Simulation summary

PBEsol run on B1 LiCl (remark: without LO-TO splitting) finished: top zone-centre optical mode = 210 1/cm [observed: LiCl (Fm-3m): highest zone-centre phonon 201 cm⁻¹ (film, far-infrared transmission)]
PBEsol run on InBN2 (space group P-4m2), -2% biaxial strain in the (001) plane (remark: without LO-TO splitting) finished: top zone-centre optical mode = 906 1/cm
PBE run on hexagonal LiPd (space group P-6m2) (remark: without LO-TO splitting) finished: top zone-centre optical mode = 394 1/cm
PET-MAD-S 1.6 (machine-learned potential) run on trigonal NbMo2 (space group P-3m1) (remark: without LO-TO splitting) finished: top zone-centre optical mode = 194 1/cm
PBE run on TiMoN2 (space group P-6m2) (remark: without LO-TO splitting) finished: top zone-centre optical mode = 583 1/cm
PBEsol run on cubic K3AuO (space group Pm-3m), under an applied pressure of 1.5 GPa (remark: without LO-TO splitting) finished: top zone-centre optical mode = 276 1/cm
EAM (force field) run on tetragonal TaMo2Pt (space group P42/mmc) (remark: without LO-TO splitting) finished: top zone-centre optical mode = 322 1/cm
revPBE run on cubic TaMo (space group Pm-3m), in the WMo lattice (remark: without LO-TO splitting) finished: top zone-centre optical mode = 242 1/cm
PBEsol run on tetragonal In3AlAs4 (space group P-4m2) (remark: without LO-TO splitting) finished: top zone-centre optical mode = 339 1/cm
PBEsol run on F2Pb (space group Fm-3m) (remark: without LO-TO splitting) finished: top zone-centre optical mode = 251 1/cm [observed: highest zone-centre phonon 257 cm⁻¹ (300 K, Raman scattering)]
PBEsol run on tetragonal CdZnTe2 (space group P-4m2) (remark: without LO-TO splitting) finished: top zone-centre optical mode = 171 1/cm
PBEsol run on tetragonal ScAlN2 (space group P-4m2) (remark: without LO-TO splitting) finished: top zone-centre optical mode = 653 1/cm